DFT results

MACE-MPA-0 (machine-learned potential) predicts that LiIrGe2O6 (R3, no. 146) has a volume of 10.0 Å³ per atom.
DFT (PBEsol) predicts that Nb3CoNi2Si3 (P3m1, no. 156) (in the unit cell of V3CoNi2Si3) has a calculated band gap of 0.00 eV.
DFT (LDA) predicts that Cr3Si-type Mo3Al has a calculated band gap of 0.00 eV. In experiments on Mo3Al (Pm-3n), the band gap is 0 eV (a metal, no gap).
DFT (PBEsol) predicts that ordered Ba1.5Sr1.25Ca0.25Mg (C2/m, no. 12) (biaxially strained by +2% in the (010) plane, cell otherwise fixed) has a calculated band gap of 0.00 eV.
DFT (r2SCAN) predicts that Sc2Fe17 (R-3m, no. 166) (in the unit cell of Y2Fe17) has a density of states within about 0.4 eV of the Fermi level of 0.572 states/eV per atom, a spin polarisation near the Fermi level of -42.81 % and a largest spin moment on one atom of 2.770 μB.
GAM predicts that ordered Cd0.25Zn0.75Se0.75Te0.25 (Ima2, no. 46) has a mean electron effective mass of 0.07 electron masses.
DFT (r2SCAN) predicts that Pr2Hf2O5S2 (I4/mmm) (on the lattice of Pr2Ti2O5S2) has a net magnetic moment of 0.36 μB per atom.
HSEsol gives WRu4NiAl2 (R-3m) (+1.2% biaxial strain in the (10-10) plane) a density of states within about 0.2 eV of the Fermi level of 0.465 states/eV per atom.
DFT (LDA) gives NbGe2 (I4/mmm, no. 139) ((001) plane strained biaxially by -1.5%) a density of states within about 0.2 eV of the Fermi level of 0.305 states/eV per atom and a mean Fermi velocity of 6.862 10⁵ m/s.
vdW-DF-C09 gives Sn3Hg3Se2Te4 (C2/m, no. 12) (ordered C2/m structure with 33% unlike-atom pairs) (remark: doubtful: it includes the strain energy of another functional's geometry) an energy relative to the Cm order of -2.607 meV/atom.
DFT (r2SCAN) gives AgPtCu2 (P2/c) (+1% biaxial strain in the (001) plane) a calculated band gap of 0.00 eV.
DFT (PBEsol) gives Gd3NiAl3Ge2 (P-62m, no. 189) a formation energy of -0.77 eV per atom.
hybrid DFT (HSE06) gives BaPtCdGa2 (I-4m2, no. 119) a density of states within about 0.2 eV of the Fermi level of 0.524 states/eV per atom.
r²SCAN+D3(BJ) gives Pt5PdS12 (C2/m, no. 12) (+1.6% uniaxial strain parallel to [100]) a lattice constant a of 6.218 Å, a lattice constant b of 10.55 Å, a lattice constant c of 10.73 Å, a density of 7.058 g/cm³, a mean distance to the nearest neighbour of 2.385 Å and a shortest distance from Pd to its first shell of neighbours of 2.390 Å.
hybrid DFT (HSE06) predicts that Fr9Bi2Sb (Immm) has a calculated smallest direct gap of 0.461 eV.
DFT (r2SCAN) gives BaRhO6I (P312) (at 10 GPa) (remark: doubtful: two programs disagree under PBEsol) a hole mass (harmonic mean over directions) of 3.795 m_e.
DFT (PBEsol) gives Cr2Fe5Pd3 (P2/m, no. 10) (shear strain of +3.38% between the [001] and [010] directions) (remark: doubtful) a density of states within about 0.2 eV of the Fermi level of 0.998 states/eV per atom, a spin polarisation near the Fermi level of -20.41 %, a largest spin moment on one atom of 2.858 μB, an energy relative to the unstrained cell of 3.547 meV/atom and a shear stress of 2.731 GPa.
DFT (r2SCAN) predicts that Ga2Al2NAs3 (P-4m2, no. 115) ((001) plane strained biaxially by +0.75%) has an onset of strong absorption (10 per μm) of 1.905 eV, a reflectance at 589 nm of 30.38 %, a refractive index at 589 nm of 3.349, an extinction coefficient at 589 nm of 0.574, a refractive index at 193 nm of 1.724 and an extinction coefficient at 193 nm of 2.787.
DFT (r2SCAN) gives AuAl (P21/m) (+0.5% uniaxial strain along [001]) a volume of 17.1 Å³ per atom.
hybrid DFT (HSE06) predicts that SrHg5Bi4 (P-3m1) has a density of states within about 0.2 eV of the Fermi level of 0.275 states/eV per atom.
DFT (PBEsol) gives InPbSb (P6_3mc, no. 186) ((0001) plane strained biaxially by +3%) a calculated band gap of 0.00 eV.
DFT (PBEsol) predicts that SrCuSF (P4/nmm, no. 129) (remark: without LO-TO splitting) has a highest zone-center phonon frequency of 327 cm⁻¹.
DFT (PBEsol) predicts that MgAu5Hg2 (I4/mmm, no. 139) (remark: doubtful) has a lattice constant c of 16.49 Å.
DFT (PBEsol) gives SnS2 (Fd-3m) (at 3 GPa) a hole mass (harmonic mean over directions) of 0.706 m_e.